First-principles data

| Compound | Space group | System | measured | Theory | Computed bandgap energy [eV] |
|---|---|---|---|---|---|
| spinel cadmium indium sulfide | - | geometry: r2SCAN | band gap 2.21 eV (300 K, indirect, reflectivity) | HSE06 with spin-orbit coupling | 2.21 |
| Pb₇Bi₄Se₁₃ | C2/m | - | band gap 0.29 eV (monoclinic) | PBE0 | 1.63 |
| ε-iron monosilicide | - | - | band gap 0.06 eV (cubic, single crystal, electrical resistivity) | BEEF-vdW | 0.17 |
| Pb5S2I6 | C2/m | - | optical gap 2.0 eV (single crystal, 298 K, approximate value, reflectance) | r2SCAN+D4 | 2.14 |
| tin hypothiodiphosphate | Pc | - | - | HSEsol | 2.47 |
| Y₂Mo₄O₁₅ | P2₁/c | geometry: r2SCAN | optical gap 3.5 eV (roughly, from a Tauc plot for an indirect gap, at an unstated temperature, by diffuse reflectance, on a powder) | PBE0 | 5.57 |
| skutterudite CoAs3 | Im-3 | on the r2SCAN structure | band gap 0.18 eV (skutterudite, polycrystal, hot-pressed, resistivity) | r2SCANh | 0.64 |
| AgTe | Pnma | based on the r²SCAN-rVV10 crystal structure | band gap 0.73 eV (orthorhombic) | HSE06 | 0.83 |